[GGA-PBEsol] Ni2In-type BaF2, external pressure of 16 GPa: cell volume per atom = 13.8 Å^3/atom; vs experiment: BaF2 (Fm-3m) at ambient pressure: volume 19.86 Å³/atom (diffraction)